DFT results

Calculations on ordered NaZnAs₀.₅P₀.₅ (space group P4̄m2, No. 115) with HSEsol yield a calculated smallest direct gap of 1.014 eV. With GW (G0W0 from r²SCAN), we obtain for Rb₄HfSe₄ (space group I4̄2m, No. 121) a calculated smallest direct gap of 4.122 eV. With r²SCAN, we obtain for Sc₃Y₂Ga₂N₇ (space group R3m, No. 160) (at 6 gigapascals) a calculated smallest direct gap of 1.387 eV. With HSE, we obtain for Ag₃TlZrS₄ (space group P4̄3m, No. 215) (ε_biax = +0.5% in the (001) plane) a calculated smallest direct gap of 3.464 eV, a hole mass (harmonic mean over directions) of 0.815 m_e, an energy relative to the unstrained cell of 0.204 meV/atom and a mean in-plane stress, positive in tension of 0.289 GPa. With r²SCAN, we obtain for GeIn₂S₄ (space group I4̄m2, No. 119) (fixed GeBi₂S₄ cell) (remark: doubtful: the gap is so narrow that the bands may be crossed or inverted) a calculated smallest direct gap of 0.565 eV. With HSE06@PBE, we obtain for NaLaHf₂O₆ (space group P4/mmm, No. 123) a calculated smallest direct gap of 5.599 eV. Calculations on Ag2HgSnSe4 (space group Pmn21) with HSE yield a calculated smallest direct gap of 0.464 eV. Calculations on Si₆H₁₆O₄P₂ (space group P1̄, No. 2) with vdW-DF3-opt1 yield a calculated smallest direct gap of 3.530 eV. Calculations on ordered LaTa₀.₅Nb₀.₅O₄ (space group C2, No. 5) (ε_biax = -1.6% in the (100) plane) with GW (G0W0 from HSE06) yield a calculated smallest direct gap of 6.094 eV. In experiments on unstrained ZrO2 (monoclinic, P21/c), the smallest direct gap is 5.3 eV (electron energy loss spectroscopy). Calculations on polar orthorhombic ZrO₂ (ε_biax = -3% in the (010) plane) with r²SCAN yield a calculated smallest direct gap of 4.653 eV. Calculations on LiAgAlGaS4 (space group I-4) with DD-r²SCANH yield a calculated smallest direct gap of 4.321 eV. With HISS+SOC, we obtain for IFCl₂ (space group P1̄, No. 2) a calculated smallest direct gap of 3.575 eV and a hole mass (harmonic mean over directions) of 3.851 m_e. With AM05, we obtain for Mg14Si5O24 (space group Pbam) (+1% biaxial strain in the (001) plane) a calculated smallest direct gap of 4.581 eV. With r²SCAN+D3(BJ), we obtain for Sb6S2Se2Te5 (space group C2/m) a calculated smallest direct gap of 0.476 eV. With TASK, we obtain for layered hexagonal MgMoN₂ a calculated smallest direct gap of 1.926 eV. Calculations on CS2 (space group Cmce) with HISS yield a calculated smallest direct gap of 4.622 eV and a hole mass (harmonic mean over directions) of 1.634 m_e. Calculations on C₂₈H₃₀O₂S₂ (space group P1̄, No. 2) (at 2 gigapascals) with DD-r²SCANH yield a calculated smallest direct gap of 2.367 eV. With GGA-PBEsol, we obtain for ordered PbSnS₁.₅Te₀.₅ (space group Cm, No. 8) (remark: doubtful: the gap is so narrow that the bands may be crossed or inverted) a calculated smallest direct gap of 0.091 eV. Calculations on YOBr (space group P4/nmm, No. 129) with M05 yield a calculated smallest direct gap of 6.982 eV. Calculations on Ca₂SbTaO₆ (space group R3̄, No. 148) (at 6 gigapascals) with GW (G0W0 from PBEsol) yield a calculated smallest direct gap of 2.021 eV. With DFT-LDA, we obtain for C10H12P2O4 (space group P-1) a calculated smallest direct gap of 3.685 eV. Calculations on Sc3GaAl2N6 (space group Cm) (-1.6% uniaxial strain along [001]) with r²SCAN yield a calculated smallest direct gap of 3.196 eV. Calculations on B5PAs3Sb (space group R3m) (+3% biaxial strain in the (10-10) plane, other dimensions held) with HSE yield a calculated smallest direct gap of 2.058 eV, an energy relative to the unstrained cell of 27.59 meV/atom and a mean in-plane stress, positive in tension of 9.906 GPa. Calculations on C₂₆H₁₆Te₂ (space group P2₁/c, No. 14) with r²SCAN0 yield a calculated smallest direct gap of 3.475 eV. Calculations on KAlTe₂ (space group I4/mcm, No. 140) with AM05 yield a calculated smallest direct gap of 1.872 eV. With HSE, we obtain for Ba₃MgFe₂O₉ (space group P3̄m1, No. 164) a calculated smallest direct gap of 1.497 eV and a largest spin moment on one atom of 2.806 μB. Calculations on PoPBr (space group P3m1, No. 156) with vdW-DF-cx (remark: doubtful: the gap is so narrow that the bands may be crossed or inverted) yield a calculated smallest direct gap of 0.058 eV. Calculations on PbCd2S3 (space group C2/c) with GGA-PBEsol yield a calculated smallest direct gap of 1.039 eV. Calculations on Na₄SeO₅ (space group I4, No. 79) with DSH yield a calculated smallest direct gap of 6.194 eV. Calculations on TiVO3 (space group R3c) with HSE yield a calculated smallest direct gap of 1.512 eV and a largest spin moment on one atom of 2.292 μB. Calculations on HfSnS₄ (space group P3̄m1, No. 164) with TASK yield a calculated smallest direct gap of 2.511 eV. With TASK, we obtain for W₂CrS₄Se₂ (space group P3m1, No. 156) a calculated smallest direct gap of 0.860 eV.